Simulation summary

The (010) surface plane of orthorhombic RbAg2Cl3 [Immm] (film 8.2 angstroms in thickness) was studied in HSEsol, where its calculated lowest direct band-gap energy E_dir equals 3.598 eV.
Within HSE06+D3(BJ), a 2D sheet of monoclinic V2O5 [P21/c] (2-layer-thick film) is found to have a calculated lowest direct band-gap energy E_dir of 3.967 eV and a direction-averaged hole mass mh (harmonic mean) of 5.177 m_0. When bulk V2O5 (Pmmn) is measured, the smallest direct gap is 2.3 eV (powder, diffuse reflectance).
Within HSE06+D3, a sheet of InGaS2 [Cm] (1 layer) is found to have a calculated lowest direct band-gap energy E_dir of 3.362 eV.
Within HISS, the (110) surface of rutile MgF2 [P42/mnm] (16.4 Å film) is found to have a calculated lowest direct band-gap energy E_dir of 9.453 eV. As measured, bulk MgF2 (P42/mnm) has a band gap of 12.0 eV.
A 2D sheet of monoclinic At2Br [C2] (3-layer-thick film) was studied in r²SCAN+D3(BJ), where its calculated lowest direct band-gap energy E_dir equals 1.071 eV.
The (11-20) surface plane of rhombohedral KPF6 [R-3] (film 7.3 angstroms in thickness) was studied in vdW-DF-cx, where its calculated lowest direct band-gap energy E_dir equals 7.790 eV.
The (101) surface of Rb2TeO2F4 [I4/m] (5.1 Å film) was studied in HISS+SOC, where its calculated lowest direct band-gap energy E_dir equals 6.523 eV.
Within HSE06, orthorhombic PtGeS [Pca21] is found to have a calculated lowest direct band-gap energy E_dir of 1.941 eV.
Within HSE06, the (11-20) surface of MgHg2ZnS4 [R3m] (6.0 Å film) is found to have a calculated lowest direct band-gap energy E_dir of 2.644 eV.
Within HSE06, the (001) surface plane of orthorhombic MgSi2O5 [Cmcm] (film 9.6 angstroms in thickness) is found to have a calculated lowest direct band-gap energy E_dir of 5.248 eV.
monoclinic La2CrO6 [C2/c] was studied in HISS+SOC, where its calculated lowest direct band-gap energy E_dir equals 4.036 eV. Measurements on La2CrO6 (C2/c) find a band gap of 2.39 eV (powder, diffuse reflectance absorption edge).
The (010) surface of Pb3SnSe2Te2 [Cm] (6.6 Å film) was studied in LDA, where its calculated lowest direct band-gap energy E_dir equals 0.615 eV.
Within HSE06, orthorhombic Tl2TiO3 [Pnma] (remark: doubtful: the cells may differ in a second way, such as a distortion that only some of them made, so their differences needn't come from the stated change) is found to have a calculated lowest direct band-gap energy E_dir of 2.214 eV.
Within TM, the (010) surface of BeHgS2 [Pmn21] (15.3 Å film) is found to have a calculated lowest direct band-gap energy E_dir of 1.376 eV.
Within r²SCAN+D3(BJ)-ATM, rhombohedral MgCdZn2Te4 [R3m] is found to have a calculated lowest direct band-gap energy E_dir of 1.404 eV.
tetragonal Cs2Ga3 [I4/mmm] was studied in r2SCAN (remark: doubtful: the gap is so narrow that the bands may be crossed or inverted), where its calculated lowest direct band-gap energy E_dir equals 0.270 eV.
Within HSE06, the (100) surface of InAlSb2 [P-4m2] (11.2 Å film) is found to have a calculated lowest direct band-gap energy E_dir of 1.448 eV.
Within PBEsol, a slab cut parallel to the (11-20) plane of Ga4BP4Sb (thickness: approx. 8 Å, indexing: ordered cell, substitution: As for outermost P) is found to have a calculated lowest direct band-gap energy E_dir of 0.596 eV.
A 2D sheet of monoclinic BiSb2GaSe6 [Cm] (3-layer-thick film) was studied in HSE06, where its calculated lowest direct band-gap energy E_dir equals 1.118 eV.
The (11-20) surface plane of trigonal Sr3Bi2 [P-3m1] (film 11.2 angstroms in thickness) was studied in HSEsol, where its calculated lowest direct band-gap energy E_dir equals 0.558 eV.
The (100) surface plane of orthorhombic Ti3Pt3Ge2Si [Imm2] (film 4.2 angstroms in thickness) was studied in HSE06, where its calculated lowest direct band-gap energy E_dir equals 0.538 eV.
monoclinic CaTl2Br4 [C2/m] was studied in HSE06, where its calculated lowest direct band-gap energy E_dir equals 4.427 eV.
The (010) surface plane of monoclinic PbCd2Se3 [C2/c] (film 18.5 angstroms in thickness) was studied in HSE12, where its calculated lowest direct band-gap energy E_dir equals 1.496 eV.
HgNO3I [Pnma] was studied in OFR2, where its calculated lowest direct band-gap energy E_dir equals 2.111 eV.